Calculated properties

Experiment gives NaH (Fm-3m) a formation enthalpy of -13.6 kcal/mol, or -0.295 eV/atom (298 K). According to BEEF-vdW, with its ensemble's spread, NaH (space group Fm-3m) has a formation enthalpy of -0.2 eV per atom.
According to r2SCANh, orthorhombic CoHoO3 has a formation enthalpy of -2.7 eV per atom.
At the r2SCANh level, Rb2CuVS4 (space group Fddd) shows a formation enthalpy of -1.2 eV per atom.
In the lab, CdBiO2Cl (P21/m) shows a volume of 18.65 Å³/atom (293 K, diffraction). According to revPBE+D3, CdBiO2Cl (space group P21/m) has a mean atomic volume of 19 Å3/atom.
At the PBEsol level, Yb2Ti2O7 (space group Fd-3m) shows a formation enthalpy of -3.1 eV per atom.
At the PBE level, pyrochlore Os2KO6 shows a net magnetic moment μ of 0.0 μB per atom.
In experiments on Sn4As3 (R-3m), the volume is 24.76 Å³/atom (diffraction). According to vdW-DF3-opt2, Sn4As3 (space group R-3m) has a mean atomic volume of 26 Å3/atom.
At the RPBE level, tetragonal BiOI (remark: it relaxed far from the starting structure; without LO-TO splitting) shows an ω_max(Γ) of 433 cm⁻¹.
Experiment gives Ru4LaP12 (Im-3) a bulk modulus of 172 GPa (powder, high-pressure synchrotron XRD). At the r2SCAN+D4 level, filled skutterudite Ru4LaP12 shows a bulk modulus B0 of 178 GPa.
When CdCeCsSe3 (Cmcm) is measured, a = 4.388, b = 15.758, c = 11.424 Å (153 K, diffraction, on the paper's own axes). At the optB86b-vdW level, CdCeCsSe3 (space group Cmcm) shows a lattice parameter a of 4.388 Å, a b-axis length of 15.690 Å and a c of 11.352 Å.
As measured, GeSe (Pnma) has a = 4.44, b = 3.86, c = 10.81 Å (orthorhombic layered, on the paper's own axes). According to HSE06, orthorhombic GeSe has a lattice parameter a of 11.082 Å, a b-axis length of 3.804 Å and a c of 4.559 Å.
Measurements on Bi4Si3O12 (I-43d) find an optical gap of 4.35 eV (single crystal, transmission cut-off wavelength). According to r2SCAN, Bi4Si3O12 (space group I-43d) has a calculated band gap Eg of 4.6 eV.
When Li2CO3 (C2/c) is measured, the optical gap is 7.5 eV (roughly, between 7.1 and 7.6 eV by the onset's assumed shape, at 295 K, by reflection electron energy loss spectroscopy). According to HSE06+D3, zabuyelite (Li2CO3) (space group C2/c) has a calculated band gap Eg of 7.3 eV.
Measurements on Mn3Si (Fm-3m) find a = 5.722 Å (BiF3 type, superstructure cell). At the vdW-DF3-opt2 level, Mn3Si (space group Fm-3m) shows a lattice parameter a of 5.581 Å.
Experiment gives WMgBa2O6 (Fm-3m) a = 8.112 Å (diffraction). According to rev-vdW-DF2, double perovskite WMgBa2O6 (space group Fm-3m) has a lattice parameter a of 8.118 Å.
In experiments on Sn (Fd-3m), the band gap is 0.0 eV (α, 300 K). At the HSE06 level, α-Sn (space group Fd-3m) (on the r2SCAN structure) shows a calculated band gap Eg of 0.0 eV.
When Al11NaO17 (P63/mmc) is measured, the bulk modulus is 150 GPa (beta alumina, ceramic, nominal composition). At the optB86b-vdW level, diaoyudaoite (Al11NaO17) shows a bulk modulus B0 of 156 GPa.
When Mn2Sb (P4/nmm) is measured, the saturation moment per atom is 0.553 μB (polycrystal, SQUID magnetometry). According to r2SCAN, tetragonal Mn2Sb has a net magnetic moment μ of 0.3 μB per atom.
According to rVV10, PbAlO4B (space group Pnma) has a C33 of 156 GPa, a C44 of 83.9 GPa and a C66 of 51.6 GPa.
According to vdW-DF3-opt2, InZr2C MAX phase has an effective isotropic shear modulus μ of 85.9 GPa, an effective isotropic Young modulus Y of 210 GPa, a ν (polycrystalline) of 0.220, a C11 of 259 GPa, a C12 of 66.1 GPa and a C13 of 63.2 GPa.
At the HSE06 level, InBa2SbSe5 (space group Cmc21) shows a formation enthalpy of -1.3 eV per atom.
According to r2SCAN0, columbite Nb2CaO6 has a calculated smallest valence-to-conduction band separation at the same k-point of 6.63 eV.
Measurements on Na2B4O7 (P-1) find a formation enthalpy of -3291 kJ/mol (triclinic, 298 K). According to PET-MAD (a learned potential that was trained on r2SCAN), at its own relaxed structure and not DFT's, alpha-Na2B4O7 has a formation enthalpy of -2.5 eV per atom.
In the lab, SnPt (P63/mmc) shows a = 4.103, c = 5.428 Å (NiAs type). According to PBE, niggliite (SnPt) has a lattice parameter a of 4.184 Å and a c of 5.511 Å.